HSE06 gives Al2Te3 (I41md, #109) (+2.4% uniaxial strain along [110]) a lattice parameter a of 7.761 angstrom, a unit-cell parameter c of 11.97 angstrom, a mass density of 4.028 g/cm3, an average nearest-neighbour interatomic distance of 2.603 angstrom, a shortest Al–X distance (X in the first shell) of 2.579 angstrom and a longest Al bond length in the first coordination shell of 2.682 angstrom. When unstrained Al2Te3 (disordered-vacancy wurtzite type, P63mc) is measured, the density is 4.54 g/cm³. PBEsol gives InScO3 (R3m, #160) a hole effective mass (harmonic mean over directions) of 0.692 m0, a Hill shear modulus of 57.87 GPa, a Young's modulus (Voigt–Reuss–Hill average) of 155.4 GPa, a single-crystal elastic constant C11 of 266.1 GPa and a single-crystal elastic constant C12 of 177.6 GPa. HSE06 predicts that Al5As4Sb (Imm2) has a calculated direct gap Eg,dir of 1.540 eV. r2SCAN gives Au2ZnSiSe4 (Pmn21, #31) (-2% uniaxial strain along [001]) (remark: doubtful) an effective mass of electrons of 0.41 m0. r2SCAN gives VNiSi (Pnma, #62) (-2.4% uniaxial strain along [001]) a longest Si bond length in the first coordination shell of 2.552 angstrom and a mean ε_trans of 0.786 %. HSE06 gives Ta2WSiC4 (P3m1, #156) (+2.25% biaxial strain in the (0001) plane) a calculated band gap of 0.00 eV. r²SCAN+D3(BJ) predicts that C8H18N2Te4 (C2/m, #12) (at 2 GPa) has a wavenumber of the lowest-lying optical phonon at the Brillouin zone centre (negative if imaginary) of -64.89 cm^-1. SevenNet-l3i5 (machine-learned potential) predicts that TlHgF3 (Pm-3m, #221) has a formation energy of -1.59 eV atom⁻¹. HSE06 gives orthorhombic perovskite ScVO3 a longest O bond length in the first coordination shell of 2.398 angstrom. MACE-MPA-0 (machine-learned potential) predicts that HfGeO4 (I41/amd, #141) has a wavenumber of the lowest-lying optical phonon at the Brillouin zone centre (negative if imaginary) of 117.5 cm^-1. r²SCAN+rVV10 gives Mg4Bi2O (I4/mmm, #139) a calculated direct gap Eg,dir of 0.986 eV. MS2 predicts that KZrS2 (R-3m, #166) (remark: doubtful: it includes the strain energy of another functional's geometry) has a formation energy of -1.67 eV atom⁻¹. rVV10 gives Br (Cmce, #64) (at 1 GPa) a calculated direct gap Eg,dir of 1.249 eV. r²SCAN+D4 gives C4H4N8 (P21/c, #14) (at 2 GPa) (remark: doubtful) a hole effective mass (harmonic mean over directions) of 3.916 m0. MS-B86bl gives Sc2TiZnN (P4/mmm) (-4.5% uniaxial strain along [001]) a volume per atom of 15.7 A^3/atom. PBEsol gives HfTiNi2Cu2In2 (P-4m2, #115) (P-4m2 order with 67% unlike pairs) a density of electronic states g(E) within roughly 0.4 eV on either side of the Fermi level of 0.808 states/eV per atom and a total energy with respect to the P-4m2 configuration with 100% unlike-atom pairs of 172.1 meV per atom. PBEsol gives RbO4Cl (P42/nmc, #137) (remark: without LO-TO splitting) a highest Γ-point phonon frequency of 1088 cm^-1. TM gives AgSbS2 (Pma2) a calculated band gap of 0.00 eV. In experiments on AgSbS2 (miargyrite, monoclinic, Cc), the band gap is 1.72 eV (powder, diffuse reflectance spectroscopy). r²SCAN+SOC gives Mo2NbW5 (Cmmm) a density of electronic states g(E) within roughly 0.4 eV on either side of the Fermi level of 0.425 states/eV per atom. PBEsol gives Be2Zn3Se3Te2 (Cm, #8) an effective mass of electrons of 0.15 m0. PET-OMat-S (machine-learned potential) predicts that ZrMoSi (P-62m) has a Hill shear modulus of 86.15 GPa, a Young's modulus (Voigt–Reuss–Hill average) of 220.9 GPa, an energy relative to the Pnma phase of 56.27 meV per atom, a Poisson's ratio (Voigt–Reuss–Hill average) of 0.282, a polycrystalline longitudinal sound velocity of 6.347 km/s and a transverse sound velocity vt of the polycrystalline aggregate of 3.496 km/s. MGGAC predicts that Al4CO4 (Cmc21) (+6.75% shear strain between [010] and [100]) has a calculated direct gap Eg,dir of 4.699 eV. PBEsol gives Na2CuF4 (P21/c, #14) (+2.4% biaxial strain in the (010) plane) a total magnetic moment per atom of 0.14 μB/atom. PBEsol gives CsPuCO5 (P63/mmc) a Debye temperature derived from elastic moduli of 248.8 K.